DFT results

crystal  symmetry  system  functional  remark  result  lab value
BaPb6  Cmcm  -  PBEsol  -  cell volume per atom 36 Å³ per atom  -
tetragonal V8Zn  #139  -  PBEsol  -  a-axis lattice constant 8.783 Å; unit-cell edge length c 3.044 Å; ρ 6.687 g/cc; nearest-neighbor distance averaged over all atoms 2.539 Å  -
hexagonal BiF3 (bismuth trifluoride)  #194  at 10 gigapascals  PBEsol+D3(BJ)  -  calculated band gap Eg 5.5 eV  -
tetragonal LiYO2  #129  in the unit cell of LiBiO2  HSE06+BSE  -  reflectance R at λ = 589 nm 10.53 %; index of refraction at 589 nm 1.961  -
orthorhombic CO2 (carbon dioxide)  #60  -  HSE06+D3  -  calculated band gap Eg 8.3 eV  -
hexagonal U2Nb  #191  -  rMS-RPBEl  -  electronic DOS in a window of about ±0.2 eV centered on the Fermi energy 1.477 states/eV per atom; avg. Fermi velocity vF 2.396 10⁵ m/s  -
rhombohedral RuCo3Ni3  #160  -  r2SCAN  -  spin polarization near EF -54.83 %; max. atomic spin moment ms 1.999 μB  -
orthorhombic MoO2 (molybdenum dioxide)  #60  -  r2SCAN  -  electronic DOS in a window of about ±0.4 eV centered on the Fermi energy 0.348 states/eV per atom; total-energy difference E − E_Pa-3 -129.9 meV atom⁻¹  -
cubic CsSbN2  #227  at 1 gigapascals  LC-ωPBE  -  calculated band gap Eg 7.3 eV  -
orthorhombic TaTiNb5Pd  #71  -  PBEsol  -  electronic DOS in a window of about ±0.2 eV centered on the Fermi energy 1.254 states/eV per atom  -
monoclinic Sb2PTe3  #8  [001] axis strained uniaxially by +1%  B3LYP  -  calculated band gap Eg 0.0 eV  -
tetragonal La2LuAlO6  #87  -  HSE06  -  a-axis lattice constant 5.626 Å; unit-cell edge length c 7.993 Å; ρ 7.559 g/cc; nearest-neighbor distance averaged over all atoms 2.043 Å  -
trigonal Ti3TaMg2C2  #156  -  HISS+SOC  -  electronic DOS in a window of about ±0.2 eV centered on the Fermi energy 0.462 states/eV per atom  -
trigonal CaYLi2In2  #164  -  PBEsol  -  formation enthalpy -0.4 eV atom⁻¹  -
orthorhombic CrCo2  #63  biaxially strained by +1% in the (001) plane  MEAM (force field)  -  cell volume per atom 11 Å³ per atom  -
monoclinic CdMnSe2  #8  -  r2SCAN  -  CBM effective mass 0.17 m₀  -
tetragonal WIr4Ag3  #139  -  PBEsol  -  bulk elastic modulus 243 GPa  -
triclinic C18H4Cl4N4S4  #2  at 2 gigapascals  HSE06+D3  -  a-axis lattice constant 5.939 Å; cell length b 7.398 Å; unit-cell edge length c 10.15 Å; ρ 2.126 g/cc; nearest-neighbor distance averaged over all atoms 1.363 Å  C18H4Cl4N4S4 (P-1): a = 6.1, b = 7.63, c = 10.25 Å (single crystal, single-crystal X-ray diffraction, on the paper's own axes)
tetragonal V2CuAl2Ga  #139  -  PET-OMat-S (machine-learned potential)  -  shear modulus (VRH average) 46.51 GPa; isotropic Young's modulus in the Voigt–Reuss–Hill (VRH) scheme 124.5 GPa; second-order elastic constant C11 158.9 GPa; second-order elastic constant C12 124.3 GPa; second-order elastic constant C13 108.4 GPa; second-order elastic constant C33 154.7 GPa  -
tetragonal Pb4MgSe2Te3  #107  -  HSE06  -  cell volume per atom 31 Å³ per atom  -
Cu5Zn4Sn  P4/mmm  -  r²SCAN+SOC  -  electronic DOS in a window of about ±0.2 eV centered on the Fermi energy 0.262 states/eV per atom  -
cubic VCu  #221  -  r2SCAN  -  formation enthalpy 0.3 eV atom⁻¹  -
hexagonal LaPd  #194  -  PBEsol  -  electronic DOS in a window of about ±0.2 eV centered on the Fermi energy 0.688 states/eV per atom; avg. Fermi velocity vF 4.499 10⁵ m/s  -
trigonal Ta3Co2Mo4  #164  -  r2SCAN  -  magnetization M 0.5 Bohr magnetons per atom  -
orthorhombic Sc3Ga2Al3N8  #35  -  PBEsol  doubtful  mh* (harmonic average over directions) 1.949 m₀  -
monoclinic Re2MoTe6  #12  at 8 gigapascals  optB88-vdW  -  electronic DOS in a window of about ±0.2 eV centered on the Fermi energy 0.485 states/eV per atom  -
tetragonal Hf5Se4  #87  -  vdW-DF2  -  cell volume per atom 23 Å³ per atom  -
Cd2Zn2S3Se  P3m1  -  PET-MAD-S 1.6 (machine-learned potential)  without LO-TO splitting  top zone-centre optical mode 333 1/cm  -
orthorhombic Cr2OSBr2  #59  at 1 gigapascals  rVV10  -  cell volume per atom 20 Å³ per atom  -
CaAl2ZrO6  R32  -  HSE06  -  ρ 4.773 g/cc; nearest-neighbor distance averaged over all atoms 1.930 Å; a-axis lattice constant 5.199 Å; unit-cell edge length c 12.54 Å; mean distance between the calcium site and the 12 closest atoms 2.616 Å  -
tetragonal HfPd8  #139  -  PBEsol  -  cell volume per atom 15 Å³ per atom  -
orthorhombic MgScNO  #57  at 1.5 gigapascals  PBEsol  doubtful  mh* (harmonic average over directions) 0.481 m₀  -